TaTi3Bi2P2 (space group #156) | PBEsol | N(E) within ~0.2 eV of EF 0.427 states/eV per atom | isotropic shear modulus μ (Hill approximation) 70.98 GPa | VRH Young's modulus 178.3 GPa | C11 194.1 GPa | C12 80.35 GPa | C13 90.43 GPa
CuInSn2O6 (space group #146), -4.5% [0001] uniaxial strain | MVS | N(E) within ~0.2 eV of EF 0.759 states/eV per atom
MgYIr4 (space group #216) | AM05+U | N(E) within ~0.2 eV of EF 0.919 states/eV per atom
IrTi7 (space group #69) | EV93 | N(E) within ~0.2 eV of EF 1.716 states/eV per atom
Nb3Ni4 (space group #139), under biaxial strain of +1.5% in the (110) plane | SOGGA | N(E) within ~0.2 eV of EF 0.700 states/eV per atom
Ge4SiC (space group #156), pressurized to 10 GPa | GFN1-xTB (tight binding) | N(E) within ~0.2 eV of EF 0.148 states/eV per atom
Pd6BiAs (space group #166) | BLYP | N(E) within ~0.2 eV of EF 0.606 states/eV per atom
Fe2N (space group #162) | PBEsol | N(E) within ~0.2 eV of EF 1.052 states/eV per atom | spin polarization near the Fermi level -51.32 % | largest on-site spin moment 1.367 Bohr magnetons; vs experimental value: Fe2N (Pbcn): ordered moment = 0.06 μB (for Fe, average moment per Fe)